optB88-vdW gives bcc Ta an average volume per atom of 18.1 A^3/atom. Measurements on it find a volume of 18.01 Å³/atom (diffraction). DFT (PBE) predicts that KI in Fm-3m, cubic (at 6 GPa) has an average volume per atom of 34.7 A^3/atom. As measured, KI (Fm-3m) at ambient pressure has a volume of 44.09 Å³/atom (diffraction). DFT (PBEsol) predicts that InBN2 in Cm, monoclinic (+2% uniaxial strain along [010]) has a strain energy per atom of 6.424 meV per atom and a σ (uniaxial, tension positive) of 9.211 GPa. DFT (r2SCAN) gives GaCuSiO4 in C2/m, monoclinic a lattice parameter along the a axis of 10.20 Å, a lattice constant b of 5.607 Å, a cell parameter along the c axis of 4.984 Å, a crystal density of 5.249 g cm⁻³, an average nearest-neighbor distance of 1.764 Å and a lattice angle β of the conventional cell of 90.22 °.